SrPt4Sn [F-43m] was studied in DFT (LDA) (remark: doubtful: it includes the strain energy of another functional's geometry), where its energy of formation equals -0.56 eV per atom. Within DFT (PBEsol), SrAuSe2 [C2/m] is found to have a hole mass (harmonic mean over directions) of 0.599 m_e. ordered Mo0.25W0.75Te2 [Imm2] (biaxially strained by +1% in the (010) plane) was studied in LAK, where its mean electron mass equals 0.62 electron masses. Within HSEsol, C6H3Cl3 [C2/c] is found to have a calculated band gap of 4.79 eV. Within DFT (PBEsol), Na2CuAsO4 [P1] (keeping the Ag2CuAsO4 lattice) is found to have a mean electron mass of 0.57 electron masses. Within SOGGA, Ag4In3 [I4/mmm] (at 20 GPa) is found to have a density of states within about 0.2 eV of the Fermi level of 0.249 states/eV per atom. Zr2MnIr2CuAl2 [Fmm2] (biaxially strained by +2.25% in the (100) plane) was studied in DFT (PBEsol), where its volume equals 15.3 Å³ per atom. Experimentally, PbWO4 (I41/a) has an optical gap of 4.2 eV (room-temperature reflectance maximum). Within hybrid DFT (HSE06), scheelite-type lead tungstate [I41/a] is found to have a calculated band gap of 4.52 eV. In the lab, KNbO3 (P4mm) at ambient pressure shows a volume of 12.98 Å³/atom (diffraction). Within WC, potassium niobate [Pm-3m] (at 16 GPa) is found to have a volume of 11.8 Å³ per atom. Within vdW-DF2, Na2MgCl2Br2 [Cmmm] is found to have an elastic Debye temperature of 234.2 K. Within hybrid DFT (HSE06), Li2SiSe3 [Cmc21] is found to have a calculated band gap of 3.32 eV. When SiC (cubic, F-43m) is measured, the smallest direct gap is 6.0 eV (300 K). Within r²SCAN+D3(BJ), 21H-silicon carbide is found to have a calculated smallest direct gap of 3.134 eV. Within PBE0, Al3In3Se2S4 [P1] is found to have a calculated band gap of 1.42 eV. Within hybrid DFT (HSE06), Sc3CAs [Cmcm] is found to have a volume of 17.3 Å³ per atom. Within DFT (PBEsol), ε-indium sulfide (+1% [11-20] uniaxial strain, lateral dimensions fixed) is found to have a mean electron mass of 0.07 electron masses. Within DFT (LDA), double perovskite strontium copper tungstate (biaxially strained by +1.5% in the (100) plane) is found to have a density of states within about 0.2 eV of the Fermi level of 0.300 states/eV per atom.